First-principles data

At the PET-MAD-S 1.6 (machine-learned potential) level, α-PbO2-type germanium dioxide (space group Pbcn, No. 60) shows a V/N of 9.1 A^3/atom. Experiment gives GeO2 (P42/mnm) a volume of 9.22 Å³/atom (diffraction).